Calculated properties

Formula & Space group & Case & experiment & Theory & Remark & Result \\
\hline
Rb2LiAlH6 & P-3m1 & - & - & WC & - & me* 0.44 m_e \\
AlIrLi₂O₄ & P2/m & - & - & HSE06 & without LO-TO splitting & ω_max(Γ) 639 cm^-1 \\
Ga3Al2AsSb4 & R3m & -0.8% uniaxial strain along [0001] & - & r2SCAN & - & cell volume per atom 27.8 Å³/atom \\
chalcopyrite-type CuN₂P & - & (110) in-plane biaxial strain of -2.4%, no out-of-plane cell relaxation & - & CAM-B3LYP & - & calculated min. direct gap 6.907 eV \\
ClNaSSr & R3m & - & - & PBEsol & - & formation energy -1.92 eV/atom \\
NaO₄Rb₂Tc & I4̄ & - & - & PBEsol & - & K0 36 GPa \\
AgSe₂Tl & R3̄m & - & - & LDA & without LO-TO splitting & ω_max(Γ) 143 cm^-1 \\
CuMgPtSc & F4̄3m & - & - & LDA & - & cell volume per atom 15.5 Å³/atom \\
Y3MoO6 & R-3 & - & - & GAM & - & highest spin moment of any atom 2.559 Bohr magnetons \\
SrCu2SiSSe3 & P1 & - & - & r2SCAN & - & min. optical phonon freq. at Γ (imag. as negative) 42.25 cm^-1 \\
BaAg2S2 & I4/mmm & - & BaAg2S2 (P-3m1): volume = 23.97 Å³/atom (diffraction) & SevenNet-0 (machine-learned potential) & - & cell volume per atom 23.2 Å³/atom \\
Pt₃VY₂ & R3̄m & - & - & PET-OMat-S (machine-learned potential) & - & min. optical phonon freq. at Γ (imag. as negative) 66.61 cm^-1 \\